Q: What does MACE-MPA-0 (machine-learned potential) give for TiVZn4 (space group P4/mmm) (remark: without LO-TO splitting)?
A: The highest zone-center phonon is 218 cm-1.

Task: estimate the r2SCAN-L result for an isolated sheet of ordered WSe0.5Te1.5 (space group Pm) (number of layers: 1) (remark: doubtful).
Answer: work function 4.40 eV

Task: estimate the DD-r2SCANH result for BiSbSe2Cl2 (space group Pm).
Answer: calculated band gap 1.72 eV

Q: What does r2SCAN+rVV10 give for a HfCoSi(100) slab (space group P4/nmm) (5.5 Å thin film)?
A: The density of states within about 0.2 eV of the Fermi level is 0.925 states/eV per atom.

Task: estimate the r2SCAN+D3(BJ) result for a Rb2AsOF5(100) slab (space group I4mm) (8.9 Å thin film).
Answer: electron affinity 2.39 eV

Task: estimate the HSE06 result for a Pb5SnTe6(010) slab (space group C2/m) (20.4 Å thin film).
Answer: calculated smallest direct gap 0.880 eV

Q: What does r²SCAN give for a LaAuInGa2(100) slab (space group Imm2) (4.3 Å thin film)?
A: The mean distance to the nearest neighbour is 2.780 Å, the distance between the film's outermost nuclei is 3.254 Å and the shortest distance between two atoms is 2.653 Å.

Q: What does LDA give for Ga2SeTe2 (space group Cm)?
A: The calculated widest gap near the Fermi level is 0.883 eV and the calculated gap between filled and empty levels is 0.883 eV.
When Ga2SeTe2 (defect zincblende with ordered vacancy planes, F-43m) is measured, the band gap is 1.22 eV (optical transmission and reflectance).

Q: What does TASK give for HfTi4NbN6 (space group Pm)?
A: The density of states within about 0.4 eV of the Fermi level is 0.377 states/eV per atom.

Task: estimate the GGA-PBEsol result for HfTa2MoC3 (space group Cm).
Answer: density of states within about 0.4 eV of the Fermi level 0.316 states/eV per atom

Q: What does r²SCAN give for Ir4SnP11 (space group P1) (far configuration)?
A: The shortest distance between the two Sn atoms is 3.894 Å.

Task: estimate the HSE06 result for a C14 Be2Re(10-10) slab (11.3 Å thin film).
Answer: density of states within about 0.2 eV of the Fermi level 0.316 states/eV per atom

Task: estimate the LDA result for a Ru substitutional (Ru_Au) in face-centered cubic gold (1/27 substitution).
Answer: density of states within about 0.4 eV of the Fermi level 0.451 states/eV per atom

Q: What does r²SCAN give for a neutral In antisite on the As site (In_As) (site 7 of 7) in ordered In0.875Al0.125P0.125As0.875 (space group Pmm2) (32 atoms per supercell) (remark: doubtful: the moment doesn't fit the electron count, so bands are partly filled on this k-mesh)?
A: The net spin moment of the cell is 1 μB and the largest spin moment on one atom is 0.161 μB.

Q: What does r2SCAN+D3(BJ) give for an isolated sheet of SnSe2 (tin(IV) selenide) (space group R-3m) (number of layers: 1)?
A: The electron affinity is 5.21 eV.
In the lab, SnSe2 (P-3m1) shows an electron affinity of 5.18 eV (n-type).

Task: estimate the GGA-PBEsol result for Co3GaAlIn2 (space group C2/m).
Answer: magnetic moment 0.14 μB/atom